First-principles data

According to rVV10, alpha-O₅V₂ has a volume of 13 Å³ per atom. In the lab, it shows a volume of 12.80 Å³/atom (292 K, diffraction).
At the DFT-LDA level, Ag₂Cl₄CuLi in Amm2 (remark: doubtful: it includes the strain energy of another functional's geometry) shows an energy relative to the I-42m order of 0.405 meV/atom.